Computed values

## TaNbO5 in Pm, Mo substituting for Ta, 1 in 4
PW91 results
remark: doubtful: it includes the strain energy of another functional's geometry
ΔE_sub: 3.65 eV

## NaLaZn3CdP4 in Pm
PBEsol results
ΔE_f: -0.55 eV/atom

## lanthanum pyrosilicate (La2Si2O7) in P21/m, N(O) (site 4 of 5), 1 out of 28
optB88-vdW results
remark: doubtful: it includes the strain energy of another functional's geometry
ΔE_sub: 5.23 eV

## Sr2Pd4As2SbP in P4mm
MACE-MPA-0 (machine-learned potential) results
cell volume per atom: 20.7 Å³ per atom

## Y2Zn17 in R-3m
r2SCAN results
length of lattice vector a: 8.875 angstrom
c-axis length: 12.96 angstrom
ρ: 7.265 g/cm³
average nearest-neighbor distance ⟨d_NN⟩: 2.595 angstrom
mean interatomic distance between yttrium and its 19 nearest neighbouring atoms: 3.247 angstrom
experiment: a = 8.972, c = 13.141 Å (diffraction)

## CuAgCd in Cmcm
PET-OMat-S (machine-learned potential) results
maximum phonon frequency at Γ (simulation cell): 247.4 1/cm

## MnFeNi in I4mm, (110) surface plane, 3.4 Å thick
r2SCAN+rVV10 results
remark: doubtful: it includes the strain energy of another functional's geometry
surface energy: 1.82 J m-2

## Pt2GeSi, (100) film, about 7 Å thick (on the ordered crystal's own axes), with Sn for the outermost Ge
PBEsol results
average nearest-neighbor distance ⟨d_NN⟩: 2.429 angstrom
separation of the outermost nuclei along the surface normal: 6.376 angstrom
nearest-neighbor distance between a substituted site and the rest of the film: 2.708 angstrom